| Crystal | Symmetry | System | Method | Remark | Result | lab value |
|---|---|---|---|---|---|---|
| WTe2 (tungsten telluride) | - | 2D sheet, +0.8% uniaxial strain in its plane, at right angles to a shortest lattice vector | Stillinger-Weber (force field) | - | strain energy 0.611 meV/atom; σ2D (uniaxial, tensile positive) 0.662 N/m | - |
| L12 GaPt3 | - | - | r2SCAN+rVV10 | doubtful: it includes the strain energy of another functional's geometry | E_f -0.5 eV per atom | formation enthalpy = -165 kJ/mol, or -0.428 eV/atom (powder, direct synthesis calorimetry at 1373 K) |
| VSe2 (vanadium selenide) | - | 2D sheet | r2SCAN | - | D(E) averaged from about 0.2 eV below to about 0.2 eV above EF 0.475 states/eV per atom; spin polarization ratio near the Fermi energy 84.15 %; maximum spin magnetic moment on a single atom 1.340 μB | - |
| PtS2 (platinum sulfide) | P-3m1 | +1.6% biaxial strain in the (0001) plane, other dimensions held | r2SCAN+D3(BJ)-ATM | doubtful: it relaxed to a cell whose proportions differ from the given one's by over 8%; without LO-TO splitting | highest phonon wavenumber at q = 0 (without LO–TO splitting) 335 cm⁻¹ | PtS2 (P-3m1): highest zone-centre phonon = 343 cm⁻¹ (film, Raman) |
| Pb3CdSe4 | R-3m | - | LAK | doubtful: it includes the strain energy of another functional's geometry | E_f -0.7 eV per atom | - |
| Nb2WCrN4 (niobium tungsten chromium nitride) | Pmm2 | - | PET-OMat-S (machine-learned potential) | - | ΔE relative to the Fmm2 configuration 17.48 meV/atom | - |
| W3ReO12 | Im-3m | - | PBE | - | mass density 6.899 g/cc; mean nearest-neighbour (NN) spacing 1.903 Å; unit-cell edge length a 7.649 Å; ⟨d⟩ from the Re site to its 6 NNs 1.892 Å | - |
| PtSnO2 (platinum tin oxide) | R-3m | - | PBE+U | - | D(E) averaged from about 0.2 eV below to about 0.2 eV above EF 0.386 states/eV per atom; average Fermi velocity 4.965 10⁵ m/s | - |
| MoZr2TiSi8 | Amm2 | on the lattice of HfZr2TiSi8 | PBEsol | - | D(E) averaged from about 0.4 eV below to about 0.4 eV above EF 0.469 states/eV per atom | - |
| Ni2Cd4Se3Te3 | Pm | - | PBE | - | volume per atom 29 Å³/atom | - |
| Ta2CS | R-3m | -3.6% biaxial strain in the (10-10) plane | r2SCAN | - | volume per atom 13 Å³/atom | - |
| NbWO4 (niobium tungsten oxide) | P-6m2 | +1.5% biaxial strain in the (0001) plane | r2SCAN+D3(BJ) | - | D(E) averaged from about 0.2 eV below to about 0.2 eV above EF 0.412 states/eV per atom | - |
| Ga2AlAs3 (gallium aluminum arsenide) | Cm | -1.5% uniaxial strain along [100] | PBE | - | hole effective mass (harmonic mean over directions) 0.093 m₀; strain energy 1.772 meV/atom; axial stress under uniaxial loading (tensile positive) -1.564 GPa | - |
| SiGe | P63/mmc | - | r2SCAN | - | average Fermi velocity 12.25 10⁵ m/s | - |
| HgPbSSe | P3m1 | - | LDA | - | hole effective mass (harmonic mean over directions) 0.664 m₀ | - |
| D0a Ni3Ta | - | -1.2% uniaxial strain along [001] | PBEsol | - | unit-cell edge length a 4.209 Å; unit-cell parameter b 5.066 Å; cell parameter along the c axis 4.439 Å; mass density 12.53 g/cc; mean nearest-neighbour (NN) spacing 2.487 Å; minimum first-shell distance around Ni 2.474 Å | Ni3Ta (Pmmn): a = 4.24, b = 5.1, c = 4.52 Å (diffraction, on the paper's own axes) |